Calculated properties

HSE06 gives rhombohedral neodymium aluminate (remark: 4f levels left out) a calculated least direct gap of 5.79 eV and a calculated band gap with spin-orbit coupling of 5.71 eV.
HSE06 gives Ti₂Sn₃O₁₀ [P4₂/mnm, No. 136] a calculated least direct gap of 3.77 eV and a calculated band gap with spin-orbit coupling of 3.77 eV.
HSE06 gives LuScTa₂O₈ [P2, No. 3] a calculated least direct gap of 5.87 eV.
HSE06 gives copper(II) tetracyanoborate [C2/m, No. 12] a calculated least direct gap of 4.82 eV.
HSE06 predicts that Sr₆PbO₈ [Fm3̄m, No. 225] has a calculated least direct gap of 3.14 eV, a calculated band gap with spin-orbit coupling of 3.02 eV, a density of 5.41 g/cm³ and an energy above competing phases of 6 meV/atom.
HSE06 predicts that double perovskite Sr₂SmNbO₆ (remark: 4f levels left out) has a calculated least direct gap of 4.96 eV and a calculated band gap with spin-orbit coupling of 4.83 eV.
HSE06 gives TlErTe2 [R-3m] (remark: 4f levels left out) a calculated least direct gap of 2.01 eV.
HSE06 predicts that AgMg₂AlS₄ [I4̄2m, No. 121] has a calculated least direct gap of 3.76 eV and a calculated band gap with spin-orbit coupling of 3.54 eV.
In the lab, Cu2ZnSiTe4 (I-42m) shows a band gap of 1.47 eV (stannite, 300 K, direct) and a band gap of 1.47 eV (tetragonal). r2SCAN gives stannite-type Cu₂ZnSiTe₄ a calculated least direct gap of 0.58 eV and a calculated band gap with spin-orbit coupling of 0.33 eV.
r²SCAN+rVV10 gives CsMoO2F3 [Imma] a calculated least direct gap of 3.95 eV.
HSE06 predicts that KGa₃ [I4̄m2, No. 119] has a calculated least direct gap of 0.66 eV.
HSEsol predicts that CaY₂O₄ [Fd3̄m, No. 227] has a calculated least direct gap of 5.92 eV, a density of 4.35 g/cm³ and an energy above competing phases of 56 meV/atom.
In the lab, LiGaTe2 (I-42d) shows a band gap of 2.41 eV (chalcopyrite, single crystal, 298 K). HSE06 gives chalcopyrite lithium gallium telluride [I4̄2d, No. 122] a calculated least direct gap of 2.57 eV, a calculated band gap with spin-orbit coupling of 2.22 eV, a density of 4.59 g/cm³ and an energy above competing phases of -36 meV/atom.
HSE06 predicts that Ni2Mo3O8 [P63mc] has a calculated least direct gap of 2.86 eV and a density of 6.30 g/cm³.
In experiments on Sr2NiTeO6 (C2/m), the band gap is 3.71 eV (powder, 298 K, diffuse reflectance). r²SCAN+U gives Sr₂NiTeO₆ [P2₁/c, No. 14] a calculated least direct gap of 2.96 eV.
HSE06 gives LAMOX [P1, No. 1] a calculated least direct gap of 4.15 eV and a calculated band gap with spin-orbit coupling of 4.14 eV.